triclinic Zr₁₅GeO₃₂ (space group P1, No. 1) by r²SCAN0 => computed electronic band gap 6.33 eV
CaAg2Al3 (space group P6/mmm) by r2SCAN => ΔE_f -0.30 eV atom⁻¹
(110) monoclinic PtGeAs surface (space group P2/m, No. 10) by RPA, on RPBE's structures => RPA adsorption energy of OH -0.23 eV, RPA adsorption energy of O 0.56 eV, adsorption energy difference (O minus OH) in the random phase approximation 0.79 eV
triclinic Mo₃AlSc₁₇O₃₆ (space group P1, No. 1) by r²SCANh => computed band gap with SOC 3.61 eV, mass density 4.32 g cm⁻³, energy relative to competing phases 22 meV atom⁻¹
monoclinic ordered Mg₀.₅Cd₀.₅Te₀.₂₅Se₀.₇₅ (space group C2, No. 5) by HSE06 => computed lowest direct bandgap 2.34 eV
tetragonal SnCa₃Te₄ (space group P4/mmm, No. 123) by r²SCAN+rVV10 => mass density 4.84 g cm⁻³, energy relative to competing phases 11 meV atom⁻¹, energy of cohesion 4.00 eV atom⁻¹
trigonal Al₂MgS₄ (space group P3̄m1, No. 164) by r²SCAN+rVV10 => bulk modulus K 43 GPa
(001) monoclinic Cu₃KS₂ surface (space group C2/m, No. 12) by r²SCAN+rVV10 => surface energy per unit area 0.52 J/m²
hexagonal Mo₃TlSe₃ (space group P6₃/m, No. 176), neutral V_Se center, Se-rich by r2SCAN => formation energy 3.25 eV
(112̄0) trigonal Cr₅Si surface (space group P3̄m1, No. 164) by r2SCAN => E_vac − E_F 4.78 eV
Ba3HfSn12O16 (space group Pm) by r2SCAN => volume 19.7 Å³ per atom
tetragonal Pd₂Mg₄Sr (space group P4₂/mnm, No. 136) by r²SCAN+rVV10 => rigidity modulus 23 GPa, Young's modulus (Y) 61 GPa
LTA-type zeolite SiO₂ by r²SCAN0 => volume 23.2 Å³ per atom; vs observed: SiO2 (P3121): volume = 12.58 Å³/atom (diffraction)
monoclinic AlIn₂P₃ (space group Cc, No. 9) by r²SCAN+rVV10 => volume 23.6 Å³ per atom
pyrite-type OsSe₂ by r2SCAN => bulk modulus K 172 GPa
monoclinic Zn₂MgTe₃ (space group Cc, No. 9) by HSE06, intrinsic part, bands filled at 300 K => HSE06 SHC -2 ħ/e S/cm, HSE06 spin Hall conductivity with spin polarization parallel to the spin current 0 ħ/e S/cm